First-principles data

Crystal, Space group, System, Method, Remark, Atomic volume [Å³ per atom], lab value
CaAuLi, "Imm2, No. 44", -, PET-OMat-S (machine-learned potential), -, 22, -
CaTiZnGa, "F-43m, No. 216", -, DFT-r2SCAN, -, 19, -
CuO, P42/mmc, -, r²SCAN+rVV10, -, 11, CuO (C2/c): volume = 10.13 Å³/atom (diffraction)
Mg2ZnTe3, P-3m1, -, DFT-r2SCAN, -, 25, -
VPd2, "Immm, No. 71", [001] axis strained uniaxially by -1.6%, AM05, -, 14, unstrained VPd2 (Immm): volume = 14.18 Å³/atom (diffraction)
ZnPd2Cu, Fm-3m, -, r²SCAN+SOC, -, 14, -
Sc2SSe2, "Immm, No. 71", (001) in-plane biaxial strain of +1.5%, MS0, -, 24, -
BaSr3Co2Pd2N2, "Fmmm, No. 69", (010) in-plane biaxial strain of -0.5%, DFT-r2SCAN, -, 21, -
Al2Ga2NAs3, "Pmm2, No. 25", -, DFT-PBEsol, -, 19, -
Sc2InN3, "Immm, No. 71", (010) in-plane biaxial strain of +1.6%, DFT-r2SCAN, -, 12, -
alpha-CdSO4, -, 4 GPa, DFT (LDA), -, 11, CdSO4 (Pmn21) at ambient pressure: volume = 12.12 Å³/atom (diffraction)
CaAgSeCl, "R-3m, No. 166", (0001) in-plane biaxial strain of +3%, DFT (LDA), -, 22, -
A15 Ti3Pt, -, -, DFT-PBEsol, -, 15, volume = 15.91 Å³/atom (diffraction)
HfSnS4, P2/m, -, PET-OMat-S+D3(BJ) (machine-learned potential), -, 22, -
ordered Sn0.75Ge0.25O2, "R-3, No. 148", -, rigid-ion Morse (force field), -, 11, -
BaErB2O6, R-3, -, SevenNet-0 (machine-learned potential), -, 15, -
LiCaCoH6, F-43m, +2% biaxial strain in the (110) plane, DFT (LDA), -, 8, -
Cd2Mn3SSe4, "R3m, No. 160", -, DFT-PBEsol, not the ground state, 25, -
ZrVBr6, P-31m, -, vdW-DF2, -, 33, -
RhPd5, "P4/mmm, No. 123", -, TM, -, 15, -
IrCu2Al3, P-3m1, -, rev-vdW-DF2, -, 13, -
Hg2SeS, Cmmm, -, PBEsol+D3, -, 28, -
VSe, "Pnma, No. 62", -, DFT-r2SCAN, -, 16, VSe (P63/mmc): volume = 16.59 Å³/atom (diffraction)
Ti3HfAl2C2, P3m1, -, PET-OMat-S (machine-learned potential), -, 15, -